{"compound": "Li₂CrCl₄", "space_group": "#12", "method": "DFT (PBE)", "volume [Å³ per atom]": 20, "experimental value": "Li2CrCl4 (C2/c): volume 20.39 Å³/atom (diffraction)"}
{"compound": "BC₈N", "space_group": "#7", "method": "r2SCAN+rVV10", "volume [Å³ per atom]": 9}
{"compound": "CsRuO₃", "space_group": "#59", "method": "DFT (r2SCAN)", "volume [Å³ per atom]": 18}
{"compound": "BaMgMnBi2", "space_group": "I-4m2", "method": "DFT (r2SCAN)", "volume [Å³ per atom]": 31}
{"compound": "UON", "space_group": "#131", "method": "DFT (r2SCAN)", "volume [Å³ per atom]": 13}
{"compound": "NaPd₂H₂", "space_group": "#166", "method": "DFT (r2SCAN)", "volume [Å³ per atom]": 11}
{"compound": "Ba₂AgTeO₆", "space_group": "#139", "method": "DFT (r2SCAN)", "volume [Å³ per atom]": 15}
{"compound": "AgTaCl₇", "space_group": "#2", "method": "r2SCAN+rVV10", "volume [Å³ per atom]": 25}
{"compound": "K₂OsNbO₆", "space_group": "#186", "method": "DFT (r2SCAN)", "volume [Å³ per atom]": 14}
{"compound": "ZrTiBe4", "space_group": "F-43m", "system": "no spin", "method": "DFT (r2SCAN)", "volume [Å³ per atom]": 12}
{"compound": "MgInI4", "space_group": "P222", "method": "r2SCAN+rVV10", "volume [Å³ per atom]": 44}
{"compound": "CsLiCu₂Se₃", "space_group": "#131", "method": "DFT (r2SCAN)", "volume [Å³ per atom]": 23}